DFT results

formula & space group & case & functional & remark & volume per atom [Å3/atom] & experiment \\
\hline
D022 TiAl3 & I4/mmm & -0.75% biaxial strain in the (001) plane & EAM (force field) & doubtful: it relaxed to a cell whose proportions differ from the given one's by over 8% & 16.6 & - \\
purple plague (AuAl₂) & No. 225 & +2% biaxial strain in the (001) plane & EAM (force field) & - & 19.7 & unstrained AuAl2 (Fm-3m): volume 18.00 Å³/atom (diffraction) \\
NiAs-type titanium arsenide & - & - & MACE-MPA-0 (machine-learned potential) & - & 18.1 & - \\
NbSiC2 & R3m & - & DFT (PBEsol) & - & 12.1 & - \\
wurtzite SiGe & P63mc & +2.4% biaxial strain in the (0001) plane & DFT (PBE) & - & 23.0 & - \\
Al₂LaAs₂ & No. 164 & - & DFT (PBE) & - & 23.2 & - \\
BN & Fmm2 & -1% biaxial strain in the (010) plane & rev-vdW-DF2 & - & 8.8 & unstrained BN (F-43m): volume 5.91 Å³/atom (diffraction) \\
cubic magnesium silicide & - & +2.4% uniaxial strain along [111] & rSCAN & - & 21.4 & unstrained Mg2Si (Fm-3m): volume 21.34 Å³/atom (diffraction) \\
PtIn2 & Fm-3m & - & optB86b-vdW & - & 22.1 & volume 21.48 Å³/atom (diffraction) \\
TlNaO₂ & No. 166 & -3% biaxial strain in the (0001) plane & DFT (PBEsol) & - & 13.0 & - \\
titanium aluminide (TiAl) & No. 164 & - & PET-OMAD-S (machine-learned potential) & - & 16.4 & - \\
A-type lanthanum oxide & - & - & PW91 & - & 16.7 & La2O3 (Ia-3): volume 18.62 Å³/atom (diffraction) \\
ordered Ga₀.₅Al₀.₅P & No. 115 & - & DFT (PBEsol) & - & 20.3 & - \\
zinc-blende AlP & F-43m & +1.2% biaxial strain in the (001) plane & r2SCAN meta-GGA & - & 20.7 & - \\
HgNa₂O₂ & No. 139 & at 5 GPa & PET-OMAD-S (machine-learned potential) & - & 14.1 & HgNa2O2 (I4/mmm) at ambient pressure: volume 15.49 Å³/atom (diffraction) \\
Li4SeS & P4/mmm & - & PET-OMAD-S (machine-learned potential) & - & 16.3 & - \\